Crystal & Space group & Theory & Cell volume per atom [Å³ per atom] & experiment \\
\hline
Nb$_{5}$W & #12 & r2SCAN & 17.6 & - \\
AgCuO$_{2}$ & #12 & PBEsol & 11.9 & AgCuO2 (R-3m): volume = 12.39 Å³/atom (diffraction) \\